{"formula": "Cr3NbV2N6", "sg": "P3m1", "xc": "PBEsol", "remark": "doubtful", "magnetic moment per atom [μ_B/atom]": 0.47}
{"formula": "ScAgLiAl", "sg": "F-43m", "xc": "BEEF-vdW", "bulk modulus K [GPa]": 72}
{"formula": "MnTeS₂", "sg": "R-3m", "case": "+2% (0001) biaxial strain", "xc": "PBEsol", "orbital magnetic moment of the most magnetic element [μ_B]": 0.008, "strain energy per atom [meV per atom]": 7.147, "direction-averaged in-plane stress σip (positive for tension) [GPa]": 2.903}
{"formula": "MgAgCl₃ (magnesium silver chloride)", "sg": "P-31m", "xc": "r²SCAN", "cell volume per atom [Å³ per atom]": 23.0}
{"formula": "Lu2S3", "sg": "Pnma", "case": "+2% uniaxial strain along [001]", "xc": "HSE06", "computed band gap Eg [eV]": 1.58, "lab value": "unstrained Lu2S3 (R-3c): band gap 3.2 eV"}
{"formula": "Mg2AgBr5", "sg": "Cmcm", "xc": "r²SCAN", "conduction-band effective mass [mₑ]": 0.35}
{"formula": "Mg₃La₃CoPd₂ intermetallic", "sg": "P-62m", "xc": "PET-OMat-S (machine-learned potential)", "cell volume per atom [Å³ per atom]": 23.5}
{"formula": "HfSiCSn", "sg": "Pmm2", "xc": "MACE-MPA-0 (machine-learned potential)", "ΔEf [eV/atom]": 0.47}